Computed values

hcp Pd / SevenNet-l3i5 (machine-learned potential) / shear modulus (Hill average): 49.11 GPa / Young's modulus (Hill average): 133.9 GPa / elastic constant C11: 242.9 GPa / elastic constant C12: 145.6 GPa / elastic constant C13: 110.0 GPa / elastic constant C33: 256.6 GPa [observed: Pd (Fm-3m): Young's modulus = 124 GPa (298 K); Pd (fcc, Fm-3m): shear modulus = 46.1 GPa]
CrF2 (P2_1/c, no. 14), +0.75% uniaxial strain along [100] / LAK / net magnetic moment: 1.33 μB per atom
MgAl3B8 (C2/m, no. 12) / PBEsol / calculated band gap: 0.00 eV
TiSiO4 (P6_3mc, no. 186) / PBEsol / calculated smallest direct gap: 4.094 eV
tetragonal perovskite PbTiO3, +1.6% uniaxial strain along [110] / PBEsol (remark: doubtful) / lattice constant c: 4.102 Å / mean transverse strain: -0.990 % [observed: unstrained PbTiO3 (tetragonal perovskite, P4mm): c = 4.14 Å]
AgAl (Cmmm, no. 65), at 5 GPa / LDA / calculated band gap: 0.00 eV
Li2AgHF2 (P-3m1, no. 164) / WC / formation energy: -1.50 eV per atom
In4NPSb2 (R3m, no. 160) / PBE / density of states within about 0.2 eV of the Fermi level: 0.191 states/eV per atom
ZrTiSi4 (Amm2), +1% biaxial strain in the (001) plane / PBE / lattice constant a: 3.665 Å / lattice constant b: 3.658 Å / lattice constant c: 14.12 Å / density: 4.410 g/cm³ / mean distance to the nearest neighbour: 2.564 Å / shortest distance from Ti to its first shell of neighbours: 2.645 Å
SmNiSn4 (Cmcm, no. 63) / PBE / volume: 24.1 Å³ per atom
In (Im-3m) / PBEsol / volume: 26.0 Å³ per atom [observed: In (I4/mmm): volume = 26.02 Å³/atom (diffraction)]
Y5Pb3 (P63/mcm), +3% biaxial strain in the (10-10) plane / PET-OMAD-S (machine-learned potential) / energy relative to the unstrained cell: 16.71 meV/atom / mean in-plane stress, positive in tension: 2.997 GPa
TiGeSiO6 (P2, no. 3) / r2SCAN (remark: doubtful) / mean electron effective mass: 3.22 electron masses
Pt7Ni (P2/m, no. 10), +2% biaxial strain in the (001) plane / MEAM (force field) / volume: 14.8 Å³ per atom
Zn2InAl3O8 (Cm, no. 8) / PBE / volume: 10.8 Å³ per atom
rutile WO2 (P42/mnm) / PBEsol / volume: 10.9 Å³ per atom [observed: WO2 (P21/c): volume = 11.09 Å³/atom (diffraction)]
CoNi2Si6 (I4/mmm) / PBE (remark: doubtful: it includes the strain energy of another functional's geometry) / formation energy: -0.40 eV per atom
In2GaSe2S2 (P3m1), at 4 GPa / LDA / density of states within about 0.2 eV of the Fermi level: 0.439 states/eV per atom
SrZrSi2 (Amm2, no. 38), +1% biaxial strain in the (001) plane, other dimensions held / PBE / density of states at the Fermi level: 0.523 states/eV per atom / mean Fermi velocity: 3.914 10⁵ m/s
SiSe2 (Ibam) / PBE / calculated smallest direct gap: 1.756 eV
ZrN (P6_3/mmc, no. 194), started as P63/mmc / PBEsol / density: 7.455 g/cm³ / mean distance to the nearest neighbour: 2.273 Å / lattice constant a: 3.158 Å / lattice constant c: 5.429 Å / shortest distance from Zr to another atom: 2.273 Å [observed: ZrN (B1, Fm-3m): density = 7.369 g/cm³ (calculated from X-ray lattice constant)]
GeSi3 (R3m), +4.5% biaxial strain in the (0001) plane / Tersoff (force field) (remark: without LO-TO splitting) / highest zone-center phonon frequency: 488 cm⁻¹ [observed: Si0.75Ge0.25 (diamond-type random alloy, Fd-3m): highest zone-centre phonon = 502 cm⁻¹ (film, 300 K, Raman scattering)]
Pb2HgS2Se (P3m1) / PBEsol / calculated band gap: 0.19 eV
Ag2CuAl (P3m1) / MACE-MPA-0 (machine-learned potential) / shear modulus (Hill average): 31.74 GPa / Young's modulus (Hill average): 85.18 GPa / elastic constant C11: 123.0 GPa / elastic constant C12: 70.38 GPa / elastic constant C13: 65.99 GPa / elastic constant C33: 161.2 GPa
hexagonal ZnS, +1.5% biaxial strain in the (10-10) plane / PET-MAD-S 1.6 (machine-learned potential) / volume: 20.0 Å³ per atom [observed: unstrained ZnS (P63mc): volume = 19.81 Å³/atom (diffraction)]
rock-salt LaSe (Fm-3m) / PBE / lattice constant a: 6.104 Å / density: 6.363 g/cm³ / mean distance to the nearest neighbour: 3.052 Å [observed: a = 6.066 Å (NaCl type)]
PbGe2C (R3m, no. 160), -0.8% biaxial strain in the (11-20) plane / PET-MAD-S 1.6 (machine-learned potential) / volume: 20.7 Å³ per atom
HfZrS4, sheet, +1.2% uniaxial strain along a shortest lattice vector / r2SCAN / electron affinity: 5.20 eV
fluorite-type PtAl2 (Fm-3m, no. 225) / PBEsol / density of states within about 0.2 eV of the Fermi level: 0.390 states/eV per atom / mean Fermi velocity: 9.970 10⁵ m/s / shear modulus (Hill average): 41.45 GPa / Young's modulus (Hill average): 113.1 GPa / elastic constant C11: 185.2 GPa / elastic constant C12: 115.5 GPa
Ti3O5 (C2/m, no. 12), -1% biaxial strain in the (100) plane / PET-OMat-S (machine-learned potential) / volume: 11.0 Å³ per atom [observed: unstrained Ti3O5 (C2/m): volume = 10.93 Å³/atom (diffraction)]
LaOH (Fddd, no. 70), at 12 GPa / optB88-vdW / volume: 15.7 Å³ per atom
2H-WSe2 (P6_3/mmc, no. 194), +1.6% uniaxial strain along [1-100] / vdW-DF-cx / lowest optical phonon at the zone centre (negative if imaginary): 23.42 cm⁻¹